C14H14N2O4 (P-1): theory against experiment

### Volume
| source | value | notes |
|---|---|---|
| r²SCAN+rVV10 | 8.64 Å³/atom | calculated |
| experiment | 9.09 Å³/atom | 120 K, diffraction |